DFT results

According to r2SCAN+U, K4CaPu3O12 in Im-3m has a mean Bader charge (K) of 0.86 e, a mean Bader charge (Ca) of 1.63 e, a mean Bader charge (Pu) of 2.69 e and a mean Bader charge (O) of -1.09 e.

At the r2SCAN level, Y6AuS5 in C2/m shows a reflectance (450 nm) of 42 %, a reflectance (550 nm) of 57 %, a reflectance (633 nm) of 62 % and a reflectance (650 nm) of 62 %.

According to r2SCAN+rVV10, C4H10Sb in #2 has a calculated band gap of 1.5 eV.

At the r2SCAN+U+rVV10 level, K4MnRu4(CO3)8·8H2O in #2 shows an electrons per atom (filled shells, H 1s) of 0.4, a band centre from the valence band top (filled shells, H 1s) of -8.43 eV, an electrons per atom (filled shells, C 2p) of 1.4, a band centre from the valence band top (filled shells, C 2p) of -7.64 eV, an electrons per atom (filled shells, O 2p) of 4.8 and a band centre from the valence band top (filled shells, O 2p) of -5.11 eV.

At the r2SCAN+U level, double perovskite MnNiDy2O6 (remark: 4f levels left out; 4f moments left out) shows a gap slope with pressure of 7.7 meV/GPa, a calculated gap slope with log volume of -1.53 eV, a log moment slope with log volume of 0.23 and a hydrostatic bulk modulus of 198 GPa.

Experimentally, CoFeMnSi (F-43m) has a saturation moment per atom of 1.025 μB (5 K, SQUID magnetometry). At the r2SCAN level, LiMgPdSn-type CoFeMnSi shows a net magnetic moment of 1.6 μB per atom.

According to r2SCAN, B2 CdPr has an interband ε2 (0.5 eV) of 27, an interband ε2 (0.75 eV) of 27, an interband ε2 (1 eV) of 29, an interband ε2 (1.25 eV) of 30, an interband ε2 (1.5 eV) of 20 and an interband ε2 (2 eV) of 17.

According to r2SCAN+U+rVV10, Mn(NH3)2I2 in C2/m has a mean spins with what they induce (Mn) of 5 μB.

At the r2SCAN level, Cu2Mn2Sr3As4 in #164 shows a volume of 23 Å³ per atom.

At the r2SCAN level, Ge2SbO6 in #15 shows an electrons per atom (filled shells, Sb 5p) of 1.2, a band centre from the Fermi level (filled shells, Sb 5p) of -7.13 eV, an electrons per atom (filled shells, O 2p) of 5.0 and a band centre from the Fermi level (filled shells, O 2p) of -5.19 eV.

At the r2SCAN+U shifted to the HSE06 gap level, PuNiTlF6 in #163 shows a refractive index at 589 nm (across c) of 1.57 and a refractive index at 589 nm (along c) of 1.54.

According to HSE06, Sn2Na4Si3O12 in #167 has a calculated least direct gap of 5.22 eV, a calculated band gap with spin-orbit coupling of 5.22 eV and a calculated least direct gap with spin-orbit coupling of 5.22 eV.